- Hf2TiMoN4 (P4mm): PBE atomic volume 10.9 Å^3/atom
- CoZnO2 (R-3m), started as C2/m: PBE atomic volume 9.9 Å^3/atom
- ZrMoSi4 (P2): PBEsol atomic volume 14.7 Å^3/atom
- MgAg (Cmcm): PBEsol atomic volume 18.3 Å^3/atom; vs experimental value: MgAg (Pm-3m): volume = 18.00 Å³/atom (diffraction)
- LiAlSe2 (R3m): PBEsol atomic volume 22.7 Å^3/atom
- PtTa2P3F3 (Cm): LDA atomic volume 15.0 Å^3/atom
- diamond-cubic Ge (Fd-3m), at 1.5 GPa: PBE atomic volume 23.5 Å^3/atom; vs experimental value: Ge (Fd-3m) at ambient pressure: volume = 22.63 Å³/atom (298 K, diffraction)
- orthorhombic TiNiSi (Pnma), -1% biaxial strain in the (001) plane: LDA atomic volume 12.2 Å^3/atom; vs experimental value: unstrained TiNiSi (Pnma): volume = 13.19 Å³/atom (diffraction)
- fcc Ag: LDA atomic volume 16.0 Å^3/atom; vs experimental value: volume = 17.05 Å³/atom (293 K, diffraction)
- SnGe2SiO8 (Cmm2): r2SCAN atomic volume 9.6 Å^3/atom
- Bi (P63/mmc): PBE atomic volume 31.7 Å^3/atom; vs experimental value: Bi (R-3m): volume = 35.07 Å³/atom (78 K, diffraction)
- rock-salt GeSe (Fm-3m): PBE+SOC atomic volume 22.7 Å^3/atom; vs experimental value: GeSe (Pnma): volume = 22.91 Å³/atom (diffraction)
- KCdSb (P4/nmm): PET-OMAD-S (machine-learned potential) atomic volume 31.0 Å^3/atom
- Ta2Nb3N5 (C2/m), at 8 GPa: r2SCAN atomic volume 10.5 Å^3/atom
- H2SeO3 (P1): vdW-DF-cx atomic volume 10.5 Å^3/atom
- CrVIrC2 (Pnnm): PBE atomic volume 10.1 Å^3/atom
- rock salt GeTe: PBEsol atomic volume 25.8 Å^3/atom; vs experimental value: volume = 27.27 Å³/atom (diffraction)
- PtAu (R-3m): LDA atomic volume 15.5 Å^3/atom
- SnReS2Se2 (P3m1): PBE+D3(BJ) atomic volume 20.9 Å^3/atom
- AgPtCu (P3m1): PET-OMat-S (machine-learned potential) atomic volume 15.0 Å^3/atom
- Sn2STe (P4/mmm): PBE atomic volume 29.2 Å^3/atom
- Sn2Ge3Si7 (Cm): PBEsol atomic volume 22.6 Å^3/atom
- layered LiNiO2 (R-3m), +1.2% biaxial strain in the (0001) plane: SevenNet-0 (machine-learned potential) atomic volume 8.9 Å^3/atom
- HfZr2TiN4 (Pmm2), -1% biaxial strain in the (001) plane: PBEsol atomic volume 10.9 Å^3/atom
- Ta3Se2 (Aem2): MACE-MPA-0 (machine-learned potential) atomic volume 22.8 Å^3/atom
- WNbSi2 (R-3m): r2SCAN atomic volume 16.3 Å^3/atom
- TaWS2Se2 (P-6m2): PBE+D3(BJ) atomic volume 19.3 Å^3/atom
- cubic spinel CdIn2O4, +0.5% uniaxial strain along [110]: WC atomic volume 14.2 Å^3/atom; vs experimental value: unstrained CdIn2O4 (Fd-3m): volume = 13.75 Å³/atom (diffraction)
- Li2SnTeO6 (R3): MACE-MPA-0+D3(BJ) (machine-learned potential) atomic volume 10.5 Å^3/atom; vs experimental value: Li2SnTeO6 (Pnn2): volume = 10.89 Å³/atom (diffraction)
- RbCuTe (P4/nmm), +1% biaxial strain in the (001) plane: r2SCAN+D3(BJ) atomic volume 28.7 Å^3/atom
- Sn3Si (P3m1): LAK atomic volume 33.0 Å^3/atom
- HfSiO4 (Pmc21): PBE atomic volume 20.3 Å^3/atom; vs experimental value: HfSiO4 (I41/amd): volume = 10.73 Å³/atom (diffraction)